DFT results

With DFT (PBEsol), we obtain for RbKPo [I4̄m2, no. 119] a volume of 50.4 Å³/atom.
In experiments on ZnGa2O4 (Fd-3m), the electronic permittivity is 3.78 (single crystal, infrared ellipsometry), the thermal conductivity is 22.9 W/(m K) (single crystal, 295 K, 2-omega method) and the refractive index is 1.91 (spectroscopic ellipsometry). Calculations on zinc gallium oxide [Imma, no. 74] with DFT (PBEsol) yield a lowest optical phonon at the zone centre (negative if imaginary) of 97.64 cm⁻¹, a mean electronic relative permittivity of 4.478, a mean lattice thermal conductivity at 300 K of 17.98 W/(m K), a mean lattice thermal conductivity at 300 K with a single isotope of each element of 18.29 W/(m K) and a long-wavelength refractive index (mean over directions) of 2.116.
Calculations on LiZnSbO₄ [I4̄, no. 82] with DFT (PBEsol) yield a formation energy of -1.46 eV/atom.
With MS2, we obtain for LaBN₂ [R3̄m, no. 166] (-2.25% biaxial strain in the (10-10) plane, other dimensions held) a calculated smallest direct gap of 3.393 eV.